Computed values

Within PBE0@PBE, monoclinic GeN8Si3Sn2 in Pm (-3% biaxial strain in the (001) plane) is found to have a calculated direct gap Eg,dir of 3.890 eV.

Measurements on ZnTe (F-43m) find a volume of 28.22 Å³/atom (diffraction). Within LDA, hexagonal ZnTe (zinc telluride) in P63mc is found to have a V/N of 28 A^3/atom.

When SiC (R3m) is measured, the volume is 10.35 Å³/atom (diffraction). SiC in P3m1 was studied in GFN1-xTB (tight binding) (remark: doubtful: it relaxed to a cell whose proportions differ from the given one's by over 8%), where its V/N equals 12 A^3/atom.

Measurements on Mo0.5W0.5Se2 (monolayer, P63/mmc) find an optical gap of 1.57 eV (monolayer, 300 K, photoluminescence). Within GFN1-xTB (tight binding), WMoSe4 in P-3m1 (-1.5% biaxial strain in the (0001) plane) (remark: doubtful: it relaxed to a cell whose proportions differ from the given one's by over 8%) is found to have a calculated band gap of 1.0 eV.

Within r2SCAN, geversite (platinum diantimonide) (+3% biaxial strain in the (001) plane, other dimensions held) is found to have an average nearest-neighbor distance ⟨dNN⟩ of 2.729 Å, a shortest Pt–neighbor distance in the first coordination shell of 2.729 Å and a distance from Pt to its farthest first-shell neighbor of 2.765 Å.

trigonal C4GeSn5 in P3m1 was studied in LDA, where its density of states within about 0.2 eV of the Fermi energy equals 0.227 states/eV per atom.

tetragonal CCd2Mn6N in P4/mmm was studied in PBE (remark: doubtful), where its density of states within about 0.2 eV of the Fermi energy equals 0.698 states/eV per atom.

Within PBE, orthorhombic HfSi4Ta in Amm2 is found to have a density of states within about 0.2 eV of the Fermi energy of 0.439 states/eV per atom.

When unstrained InAs (F-43m) is measured, the volume is 27.79 Å³/atom (diffraction). wurtzite indium arsenide in P63mc (-1% biaxial strain in the (0001) plane) was studied in PBEsol, where its V/N equals 28 A^3/atom.

monoclinic HfN4Zr3 in C2/m was studied in LDA, where its density of states within about 0.2 eV of the Fermi energy equals 0.313 states/eV per atom.

trigonal GaN3Sc2 in P-3m1 (+1.2% biaxial strain in the (0001) plane) was studied in PET-MAD-S 1.6 (machine-learned potential), where its V/N equals 11 A^3/atom.

Within SevenNet-l3i5 (machine-learned potential), tetragonal BaCaO6Zr2 in P4/mmm is found to have a V/N of 15 A^3/atom.

hexagonal C8Fe6Nb7 in P6/m was studied in PBE, where its a-axis length equals 9.566 Å and its c lattice constant equals 2.996 Å.

hexagonal CoMo2NiP2 in P-62m (+4.5% shear strain between [0001] and [1-100]) was studied in PBE (remark: doubtful: the average over energy may be far from the value at the Fermi level itself, and can even change the other way), where its density of states within about 0.4 eV of the Fermi energy equals 0.637 states/eV per atom.

hexagonal AlV in P-6m2 was studied in PET-OMat-S (machine-learned potential), where its formation energy from the elements equals -0.1 eV per atom.

In experiments on Sn (Fd-3m), the C11 is 69 GPa (inelastic neutron scattering), the C12 is 29.3 GPa (gray tin, 300 K) and the C44 is 32 GPa (inelastic neutron scattering data). In experiments on Sn (I41/amd), the Young's modulus is 53.94 GPa (polycrystal, 298 K). In experiments on Sn (tetragonal, I41/amd), the shear modulus is 20.4 GPa (polycrystal). Within WC, alpha-tin is found to have a density of states within about 0.2 eV of the Fermi energy of 0.064 states/eV per atom, a modulus of rigidity (Hill average) of 21.72 GPa, an E_VRH of 55.71 GPa, a c11 of 63.33 GPa, a c12 of 32.41 GPa and a c44 of 27.28 GPa.

tetragonal GeSe4Sn in I-4 was studied in MACE-MPA-0 (machine-learned potential), where its V/N equals 31 A^3/atom.

Experiment gives Pb2ScNbO6 (alloy, Pm-3m) a band gap of 3.2 eV (optical absorption edge). Pb2ScNbO6 in P4/mmm was studied in PBE0, where its calculated band gap equals 3.1 eV.

Within PBEsol, orthorhombic HgMg3S2Se2 in Cmm2 is found to have a V/N of 25 A^3/atom.

Within revPBE, tetragonal AsCoO2Sr in P4/mmm (remark: doubtful: it includes the strain energy of another functional's geometry) is found to have a formation energy from the elements of -0.5 eV per atom.

tetragonal AgAl4Pd in P4/mmm was studied in PBE, where its formation energy from the elements equals -0.2 eV per atom.

Within PW91, tetragonal Bi2Fe2Rb in I4/mmm (spins alternating (001) planes) (remark: doubtful: it includes the strain energy of another functional's geometry) is found to have a total energy with respect to the ferromagnetically initialised solution of 6.36 meV per Fe atom.

KCsClI in P4/mmm (at 2 GPa) was studied in HSE06@PBE, where its calculated direct gap Eg,dir equals 5.059 eV.

tetragonal Cl5InLi2 in I4/m was studied in PBE (remark: without LO-TO splitting), where its ω_max(Γ) equals 486 cm-1.

orthorhombic Cr2N4TiZr in Pmm2 (+1.5% uniaxial strain along [010]) was studied in PBEsol, where its magnetic moment equals 0.5 μB/atom.

Within rev-vdW-DF2, Pb8SSe7 in Amm2 (+2% uniaxial strain along [100], other dimensions held) is found to have an average nearest-neighbor distance ⟨dNN⟩ of 3.039 Å, a shortest S–neighbor distance in the first coordination shell of 2.944 Å and a distance from S to its farthest first-shell neighbor of 3.196 Å.

rock-salt SrTe in Fm-3m was studied in PBE, where its ε(0) equals 12.

trigonal O5Pb2SiZn in P3m1 was studied in rev-vdW-DF2, where its density of states within about 0.2 eV of the Fermi energy equals 0.118 states/eV per atom.

tetragonal LaLiO4V in P4/nmm (spins ferromagnetic) was studied in HSE06, where its highest spin magnetic moment among all atomic sites equals 0.742 Bohr magnetons.

orthorhombic BaCaO6Ti2 in Imm2 (+2% biaxial strain in the (100) plane, other dimensions held) was studied in PBEsol, where its electron effective mass m* equals 0.94 mₑ.

trigonal GaInP2 in P3m1 (+4.5% biaxial strain in the (0001) plane) was studied in PBE, where its strain energy per atom equals 39.04 meV per atom and its mean in-plane normal stress in the tension-positive convention equals 5.501 GPa.

Within PBEsol, rhombohedral PbTe2Zn in R3m is found to have a harmonic mean of the directional hole effective masses of 0.380 mₑ.